First-principles data

Experimentally, W (Im-3m) has a C44 of 161 GPa (bcc, single crystal, 298 K), a Poisson's ratio of 0.278, a longitudinal speed of sound of 5221 m/s (293 K, annealed), a transverse speed of sound of 2887 m/s, or 2.887 km/s (293 K) and a Debye temperature of 400 K (compiled low-temperature limit). Calculations on W (Im-3m) with GGA-PBE yield a c<sub>44</sub> of 145.3 GPa, a Poisson's ratio (Voigt–Reuss–Hill average) of 0.290, a longitudinal wave velocity of the polycrystalline aggregate of 5.159 km/s, a transverse elastic wave velocity in the polycrystal of 2.807 km/s and a Debye temperature (elastic) of 369.1 K.